Mg2GeSiN4 in #7 ([100] axis strained by +2.25%, remaining dimensions unchanged) was studied in PBE0, where its computed minimum vertical band gap equals 5.848 eV.
Si7C in #156 (uniaxially strained by +0.8% along [11-20]) was studied in PW91, where its N(EF) equals 0.082 states/eV per atom.
Within MS2, SnGe3Si8 in #156 (uniaxially strained by +2% along [0001]) is found to have a computed minimum vertical band gap of 0.802 eV.
Within GFN1-xTB (tight binding), β-tin Si is found to have an atomic volume of 16.8 Å3/atom. Measurements on Si (Fd-3m) find a volume of 20.02 Å³/atom (300 K, diffraction).